MACE-MPA-0 (machine-learned potential) run on monoclinic PbMg2SeTe2 [Cm, No. 8] finished: bulk modulus B = 31 GPa
PBEsol run on tetragonal CuCd2InS4 [I-42m, No. 121] finished: softest optical mode frequency at q = 0 (negative if unstable) = 61.19 cm-1
HISS run on monoclinic LaAlSeS [Pm, No. 6], +1.6% biaxial strain in (001), no Poisson relaxation (remark: without LO-TO splitting) finished: top zone-centre optical mode = 336 cm-1
r²SCAN run on L10 TaIr, +0.5% strain applied along the [100] axis finished: DOS near E_F (about ±0.2 eV) = 0.706 states/eV per atom, mean magnitude of the group velocity on the Fermi surface = 6.544 10⁵ m/s, strain energy = 0.462 meV atom⁻¹, tension-positive uniaxial stress = 1.902 GPa
HISS+SOC run on chalcopyrite-type ZnSnP2, -3% strain applied along the [110] axis finished: calculated minimum direct energy gap = 1.931 eV; vs experimental value: ZnSnP2 (chalcopyrite, I-42d): band gap 1.45 eV (300 K, direct, undoped)
SCAN+rVV10 run on cubic Ti3Sn [Pm-3n, No. 223] finished: calculated band gap = 0.00 eV
vdW-DF-cx run on cubic BaSrCaFeSe6 [F-43m, No. 216] finished: magnetic moment = 0.26 μ_B/atom
r²SCAN run on orthorhombic LaAuZn2Ga [Imm2, No. 44] finished: ρ = 8.860 g cm⁻³, average nearest-neighbor distance ⟨d_NN⟩ = 2.686 Å, lattice parameter a = 4.407 Å, length of lattice vector b = 4.429 Å, c-axis lattice parameter = 10.30 Å, ⟨d_NN⟩ (Ga site, 5-fold coordination) = 2.563 Å
LDA run on monoclinic AlInTe2 [Cm, No. 8] finished: volume = 26.8 A^3/atom
WC run on monoclinic HfCuAl2 [C2/m, No. 12] finished: DOS near E_F (about ±0.4 eV) = 0.379 states/eV per atom
rVV10 run on GeTe [Pnma] finished: volume = 29.1 A^3/atom; vs experimental value: GeTe (Fm-3m): volume 26.81 Å³/atom (diffraction)
r²SCAN run on rhombohedral ZnCrF6 [R-3, No. 148] finished: softest optical mode frequency at q = 0 (negative if unstable) = 125.2 cm-1
HSE06 run on tetragonal Pb2HfSe4 [I4/mmm, No. 139] finished: volume = 29.0 A^3/atom
r²SCAN run on monoclinic Y10PN [P2/m, No. 10], biaxially strained by +1% in the (001) plane finished: longest Y–neighbour distance in the first coordination sphere = 3.917 Å, strain along the (001) plane normal = -0.417 %
r²SCAN run on tetragonal LaCoP [I4_1md, No. 109], biaxially strained by +0.8% in the (001) plane finished: lattice parameter a = 4.108 Å, c-axis lattice parameter = 13.49 Å, ρ = 6.677 g cm⁻³, average nearest-neighbor distance ⟨d_NN⟩ = 2.515 Å, shortest Co–neighbor distance in the first coordination shell = 2.293 Å, longest Co–neighbour distance in the first coordination sphere = 2.320 Å
Stillinger-Weber (force field) run on tetragonal ZnHg4Se4Te [I-4m2, No. 119] finished: softest optical mode frequency at q = 0 (negative if unstable) = 32.37 cm-1
vdW-DF2 run on antiperovskite Ca3SnO [Pm-3m], +0.75% biaxial strain in the (111) plane finished: volume = 23.8 A^3/atom; vs experimental value: unstrained Ca3SnO (Pm-3m): volume 22.59 Å³/atom (diffraction)
HSE06 run on Y3CuS6 [P-1] finished: calculated band gap = 0.65 eV
r²SCAN run on GeSn4C [Cm] finished: E_form = 0.41 eV atom⁻¹
PBEsol run on tetragonal SrZnAgSn2 [I-4m2, No. 119] finished: ρλ along the c-axis = 27.43 10⁻¹⁶ Ω m²
HSE06 run on tetragonal Rh [I4/mmm, No. 139] finished: volume = 13.9 A^3/atom; vs experimental value: Rh (Fm-3m): volume 13.75 Å³/atom (diffraction)
PBEsol run on tetragonal MgTi2Mo [P4/mmm, No. 123] finished: bulk modulus B = 97 GPa
PET-OMAD-S (machine-learned potential) run on Mg3BN3 [P4/mmm], -1% uniaxial strain along [001] finished: strain energy = 0.823 meV atom⁻¹, tension-positive uniaxial stress = -2.396 GPa
PBEsol run on rhombohedral NaRhS2 [R-3m, No. 166] finished: E_form = -0.81 eV atom⁻¹
PBEsol run on rhombohedral Sc2SeO [R-3m, No. 166] (remark: without LO-TO splitting) finished: top zone-centre optical mode = 387 cm-1
r²SCAN run on hexagonal SiO2 [P6_322, No. 182], +0.8% strain applied along the [0001] axis finished: strain energy = 0.715 meV atom⁻¹, tension-positive uniaxial stress = 1.841 GPa
SCAN run on tetragonal CaAc2O4 [I4/mmm, No. 139] (remark: doubtful: it includes the strain energy of another functional's geometry) finished: E_form = -3.32 eV atom⁻¹
LDA+U run on orthorhombic TaNbV2O10 [Amm2, No. 38] finished: average electron effective mass = 1.07 m_e
HSE06 run on tetragonal CaLiAs [I4/mmm, No. 139] finished: E_form = -0.99 eV atom⁻¹
TPSS run on cubic BaLa3Pd [Pm-3m, No. 221] finished: calculated band gap = 0.00 eV
MACE-MPA-0 (machine-learned potential) run on monoclinic MgHgTe2 [C2/m, No. 12] finished: E_form = -0.45 eV atom⁻¹
PET-OMat-S (machine-learned potential) run on tetragonal Ag2HgSnTe4 [I-42m, No. 121] finished: shear modulus (VRH average) = 12.23 GPa, Hill Young's modulus E_H = 32.92 GPa, stiffness matrix element C11 = 45.28 GPa, stiffness matrix element C12 = 31.31 GPa, stiffness matrix element C13 = 30.91 GPa, stiffness matrix element C33 = 44.06 GPa